{"compound": "K2CuC2O6", "space_group": "Fdd2", "system": "at 6 GPa", "method": "PBEsol+DMFT", "largest persistent d-electron local moment in the paramagnet [Bohr magnetons]": 0.823, "largest instantaneous d-shell magnetic moment [Bohr magnetons]": 0.922}
{"compound": "Ti2NbGe2", "space_group": "P4/mbm", "method": "PBEsol", "average DOS within approximately ±0.2 eV of the Fermi level [states/eV per atom]": 0.494, "arithmetic mean of the Voigt and Reuss shear moduli [GPa]": 96.19, "VRH Young's modulus [GPa]": 240.3, "stiffness matrix element C11 [GPa]": 298.7, "stiffness matrix element C12 [GPa]": 118.7, "stiffness matrix element C13 [GPa]": 98.91}
{"compound": "PdIrSi2", "space_group": "P4mm", "method": "PBEsol", "stiffness matrix element C44 [GPa]": 112.9}
{"compound": "Ga4TiO8", "space_group": "C2/m", "method": "r2SCAN", "unit-cell parameter a [angstrom]": 12.26, "cell parameter along the b axis [angstrom]": 3.032, "unit cell dimension c [angstrom]": 9.518, "D_calc [g/cm^3]": 5.167, "average nearest-neighbor distance ⟨dNN⟩ [angstrom]": 1.878, "conventional unit cell angle β [degrees]": 124.3}
{"compound": "RhIn3", "space_group": "P4_2/mnm", "system": "+0.75% biaxial strain in the (110) plane", "method": "r2SCAN", "average DOS within approximately ±0.4 eV of the Fermi level [states/eV per atom]": 0.322, "strain energy Es [meV per atom]": 1.192, "avg. in-plane stress (+ = tension) [GPa]": 1.156}
{"compound": "barium nickelate", "space_group": "P6_3mc", "system": "+2% biaxial strain in the (10-10) plane, other dimensions held", "method": "PET-OMat-S (machine-learned potential)", "remark": "doubtful", "strain energy Es [meV per atom]": 6.434, "avg. in-plane stress (+ = tension) [GPa]": 3.398}
{"compound": "ordered InP0.375Sb0.625", "space_group": "Cm", "system": "Cm order with 42% unlike pairs", "method": "HSE06", "calculated energy gap [eV]": 0.34}
{"compound": "NiSn2P3", "space_group": "Cm", "method": "PBEsol", "cell volume per atom [Å³/atom]": 21.5}
{"compound": "hydrogen bromide phase III", "method": "r²SCAN+D3(BJ)", "remark": "doubtful", "cell volume per atom [Å³/atom]": 22.0, "observed": "volume = 23.36 Å³/atom (diffraction)"}
{"compound": "LiTlO", "space_group": "Pmmn", "method": "HSE06", "wavenumber of the lowest-lying optical phonon at the Brillouin zone centre (negative if imaginary) [cm^-1]": 29.33}
{"compound": "Ti4NbN4", "space_group": "I4/m", "method": "r²SCAN+SOC", "average DOS within approximately ±0.2 eV of the Fermi level [states/eV per atom]": 0.443}
{"compound": "NaHgTe", "space_group": "C2/m", "method": "PBEsol", "remark": "doubtful", "mean clamped-ion dielectric constant": 9.517, "directionally averaged long-wavelength refractive index": 3.085}
{"compound": "FeAsO4", "space_group": "C2", "system": "on the lattice of FePO4", "method": "PBEsol", "maximum atom-resolved spin moment [Bohr magnetons]": 3.884, "observed": "unstrained FeAsO4 (P21/c): ordered moment = 4.01 μB (for Fe, 4.2 K, time-of-flight neutron powder diffraction)"}
{"compound": "ytterbium arsenate", "space_group": "I4_1/amd", "system": "-1.5% uniaxial strain along [001]", "method": "MACE-MPA-0 (machine-learned potential)", "strain energy Es [meV per atom]": 1.598, "stress along the uniaxial loading direction (positive for tension) [GPa]": -2.419}
{"compound": "TaNb2ReS8", "space_group": "P-6m2", "method": "HSEsol", "calculated energy gap [eV]": 0.00}
{"compound": "Sn2SBr2", "space_group": "R-3m", "method": "rev-vdW-DF2", "calculated direct gap Eg,dir [eV]": 0.777}
{"compound": "Mn3ZnC2", "space_group": "P6_3/mmc", "system": "spins alternating (11-20) planes", "method": "HSE06", "average DOS within approximately ±0.4 eV of the Fermi level [states/eV per atom]": 0.230, "maximum atom-resolved spin moment [Bohr magnetons]": 3.345, "energy relative to the FM-initialized state [meV per Mn atom]": -43.56}
{"compound": "stannite CZGSe", "space_group": "I-42m", "method": "HISS+SOC", "calculated energy gap [eV]": 1.32, "observed": "Cu2ZnGeSe4 (phase not stated): band gap = 1.63 eV (direct)"}
{"compound": "β-bismuth trioxide", "system": "-0.5% biaxial strain in the (001) plane", "method": "PBEsol", "electron band mass [m_e]": 0.28}
{"compound": "MgSc4Co5", "space_group": "P4/mmm", "method": "r2SCAN", "reflectance at 589 nm [%]": 41.23, "589 nm refractive index": 2.229, "absorption index k at 589 nm": 2.178, "193 nm refractive index": 0.784, "absorption index k at 193 nm": 2.148}
{"compound": "IrCo2NiGa4", "space_group": "R-3m", "method": "PBEsol", "cell volume per atom [Å³/atom]": 12.3}
{"compound": "Sc2GaSb", "space_group": "Cmcm", "method": "r²SCAN+SOC", "average DOS within approximately ±0.2 eV of the Fermi level [states/eV per atom]": 0.425}
{"compound": "In2Ga2AsSb3", "space_group": "P4mm", "method": "PBEsol", "ΔHf [eV atom⁻¹]": 0.06}
{"compound": "HfCoGe", "space_group": "Pnma", "method": "v2-sregTM", "remark": "doubtful: the average over energy may be far from the value at the Fermi level itself, and can even change the other way", "average DOS within approximately ±0.4 eV of the Fermi level [states/eV per atom]": 0.681}